Simulation summary

We ran r²SCAN on YSbO4 (P2/c, monoclinic) (temperature: 300) and found that its lattice thermal conductivity in its best direction at 300 K by the Boltzmann equation in r2SCAN is 8.61 W/(m K), its mean lattice thermal conductivity with one isotope of each element at 300 K by the Boltzmann equation in r2SCAN is 7.41 W/(m K), its share of the heat-carrying phonons' scattering that is by four-phonon collisions at 300 K by the Boltzmann equation in r2SCAN is 8.0 %, its free path beyond which half of the heat is carried at 300 K by the Boltzmann equation in r2SCAN is 21.3 nm, its lattice thermal conductivity along a at 300 K by the Boltzmann equation in r2SCAN is 8.58 W/(m K) and its lattice thermal conductivity along b at 300 K by the Boltzmann equation in r2SCAN is 5.63 W/(m K).
When the (10-2) surface of AgBi3O6 (P21/c) is calculated with r²SCAN (remark: may be polar), the surface energy is 0.73 J/m².
We ran r²SCAN on beta-potassium silyl (Pnma, orthorhombic) and found that its volume is 16.0 Å³ per atom. In the lab, KSiH3 (Pnma) shows a volume of 16.26 Å³/atom (diffraction).
We ran r²SCAN on CaNd3Te4 (Pm-3m) and found that its width of the clear window above the lowest plasmon is 0.00 eV, its width of the hyperbolic range of photon energy is 0.00 eV, its chroma C* is 28, its lightness L* is 36, its redness a* is 19 and its yellowness b* is -20.
We ran HSE06 on RbCdAsTe3 (Pmn21, orthorhombic) and found that its calculated band gap is 1.94 eV.
When the (111) surface of BaSn3S4 (Pm) is calculated with r2SCAN+rVV10, the surface energy is 0.46 J/m².
We ran r²SCAN on Mg2IrTcO6 (P21/c) and found that its bulk modulus is 205 GPa.
We ran harmonic phonons in HSE06 (as a correction to r2SCAN's) on quartz-type germanium(IV) oxide and found that its mean phonon frequency by HSE06 is 432 cm⁻¹, its zero-point energy by HSE06 is 80.4 meV per atom, its lowest phonon among the waves that double the cell (negative if imaginary) by HSE06 is 47 cm⁻¹, its top of the phonon spectrum by HSE06 is 982 cm⁻¹, its root-mean-square displacement of Ge along one axis at 0 K by HSE06 is 0.0381 Å and its mean force constant of Ge by HSE06 is 618 N/m.